Computed values

## chalcopyrite ZnSnAs2, Cd-on-Zn substitution, 1 out of 8
GW (G0W0@HSE06) results
computed widest band gap in the vicinity of the Fermi level: 0.599 eV
computed occupied-unoccupied gap: 0.599 eV
expt.: undoped ZnSnAs2 (I-42d): band gap 0.59 eV (single crystal)

## CsRbCd2P2 (P-3m1), Sb substituting for P, 1 in 8
DD-RSH-CAM results
computed widest band gap in the vicinity of the Fermi level: 0.843 eV
computed occupied-unoccupied gap: 0.843 eV

## rhombohedral SrSnO3 (R-3c), Pb-on-Sn substitution, 1 out of 8
evGW0@r2SCAN results
computed widest band gap in the vicinity of the Fermi level: 3.320 eV
computed occupied-unoccupied gap: 3.320 eV
expt.: undoped SrSnO3 (Pnma): band gap 4.16 eV

## orthorhombic In7GaP4As4 (Pmm2), neutral interstitial P, periodic cell with 32 atoms
DFT-HSE06 results
computed widest band gap in the vicinity of the Fermi level: 0.694 eV
computed occupied-unoccupied gap: 0.694 eV
net spin magnetization integrated over the cell: 1 Bohr magnetons
largest local spin magnetic moment μ_spin: 0.171 Bohr magnetons

## rhombohedral Rb2ScInBr6 (R-3), neutral Rb-site vacancy, periodic cell with 30 atoms
HSE03 results
computed widest band gap in the vicinity of the Fermi level: 2.292 eV
computed occupied-unoccupied gap: 0.541 eV
net spin magnetization integrated over the cell: 1 Bohr magnetons
largest local spin magnetic moment μ_spin: 0.362 Bohr magnetons

## BC8 Si, substitutional Rh impurity, 1 out of 64
DFT-HSE06 results
computed widest band gap in the vicinity of the Fermi level: 0.312 eV
computed occupied-unoccupied gap: 0.000 eV
expt.: undoped Si (Ia-3): band gap 0.03 eV (far-infrared transmission)

## monoclinic CdZn2O3 (Pm), Al-on-Zn substitution (site 2 of 4), 1 out of 8
BEEF-vdW results
computed widest band gap in the vicinity of the Fermi level: 0.264 eV
computed occupied-unoccupied gap: 0.000 eV

## delta-GaSe, Al-on-Ga substitution (site 2 of 4), 1 out of 24
r2SCAN+rVV10 results
computed widest band gap in the vicinity of the Fermi level: 1.482 eV
computed occupied-unoccupied gap: 1.482 eV
expt.: GaSe (P63mc): band gap 2.3 eV (film, 3 layers, 77 K, scanning tunnelling spectroscopy)

## trigonal CdZnTe2 (P3m1)
HISS+SOC results
computed widest band gap in the vicinity of the Fermi level: 1.682 eV
computed occupied-unoccupied gap: 1.682 eV

## MgCd2Cl6, neutral Cl vacancy (next to 3 Cd) in a sheet, 27-atom cell
DFT-HSE06 results
computed widest band gap in the vicinity of the Fermi level: 2.885 eV
computed occupied-unoccupied gap: 1.241 eV
net spin magnetization integrated over the cell: 1 Bohr magnetons
largest local spin magnetic moment μ_spin: 0.135 Bohr magnetons

## monoclinic Ta2SnO6 (C2/c), vanadium-on-Ta substitution, x_V = 25%
DFT-HSE06 results
computed widest band gap in the vicinity of the Fermi level: 2.082 eV
computed occupied-unoccupied gap: 2.082 eV

## monoclinic KFeSSe (P2)
DFT-r2SCAN results
computed widest band gap in the vicinity of the Fermi level: 1.138 eV
computed occupied-unoccupied gap: 1.138 eV

## Fr2HCl (R-3m), neutral Fr interstitial, 28-atom cell
DFT-PBEsol results
remark: doubtful: the moment doesn't fit the electron count, so bands are partly filled on this k-mesh
computed widest band gap in the vicinity of the Fermi level: 2.508 eV
computed occupied-unoccupied gap: 0.000 eV

## orthorhombic BaMgH4 (Cmcm)
DD-RSH-CAM results
computed widest band gap in the vicinity of the Fermi level: 4.102 eV
computed occupied-unoccupied gap: 4.102 eV

## orthorhombic HPN2 (P212121), neutral N-site vacancy (2-fold site), periodic cell with 32 atoms
DFT-PBEsol results
computed widest band gap in the vicinity of the Fermi level: 1.804 eV
computed occupied-unoccupied gap: 0.384 eV

## wolframite-type ScNbO4, Li-on-Nb substitution, 1 out of 4
M05-2X results
computed widest band gap in the vicinity of the Fermi level: 5.470 eV
computed occupied-unoccupied gap: 5.470 eV
net spin magnetization integrated over the cell: 4 Bohr magnetons
largest local spin magnetic moment μ_spin: 0.731 Bohr magnetons
expt.: undoped ScNbO4 (monoclinic wolframite-type, P2/c): band gap 4.8 eV (powder, UV-vis diffuse reflectance)

## orthorhombic Ga7BAs4Sb4 (Amm2), Fe-on-Ga substitution (site 3 of 5), 1 out of 14
PBEsol0 results
remark: doubtful: the moment doesn't fit the electron count, so bands are partly filled on this k-mesh
computed widest band gap in the vicinity of the Fermi level: 0.598 eV
computed occupied-unoccupied gap: 0.000 eV
net spin magnetization integrated over the cell: 3.25 Bohr magnetons
largest local spin magnetic moment μ_spin: 3.349 Bohr magnetons

## monoclinic BaLa2SnO6 (P21/c), Pb-on-Sn substitution, 1 out of 4
DFT-HSE06 results
computed widest band gap in the vicinity of the Fermi level: 4.224 eV
computed occupied-unoccupied gap: 4.224 eV

## hexagonal CsMgBr3 (P63/mmc), neutral Cs-site vacancy, periodic cell with 30 atoms
DFT (LDA) results
computed widest band gap in the vicinity of the Fermi level: 3.873 eV
computed occupied-unoccupied gap: 0.000 eV

## monoclinic RbTaSBr4 (C2), neutral Br-site vacancy (2-fold site), periodic cell with 28 atoms
r2SCAN0 results
computed widest band gap in the vicinity of the Fermi level: 1.828 eV
computed occupied-unoccupied gap: 1.787 eV
net spin magnetization integrated over the cell: 1 Bohr magnetons
largest local spin magnetic moment μ_spin: 0.466 Bohr magnetons

## triclinic In5Ga3Te3Se5 (P1)
r2SCAN+D4 results
computed widest band gap in the vicinity of the Fermi level: 0.721 eV
computed occupied-unoccupied gap: 0.721 eV

## C-type Lu2Si2O7, Se-on-O substitution (site 3 of 3), 1 out of 28
DFT-HSE06 results
computed widest band gap in the vicinity of the Fermi level: 5.048 eV
computed occupied-unoccupied gap: 5.048 eV
expt.: undoped Lu2Si2O7 (C2/m): optical gap 7.15 eV (10 K, exciton peak in synchrotron VUV luminescence excitation)

## monoclinic Sc2Ga2AlN5 (C2/m), neutral O interstitial, periodic cell with 30 atoms
OFR2 results
computed widest band gap in the vicinity of the Fermi level: 1.611 eV
computed occupied-unoccupied gap: 1.611 eV

## orthorhombic Sc2CrSbO8 (Cmmm), Ca-on-Sc substitution, 1 out of 8
DD-RSH-CAM results
remark: doubtful
computed widest band gap in the vicinity of the Fermi level: 0.483 eV
net spin magnetization integrated over the cell: 3 Bohr magnetons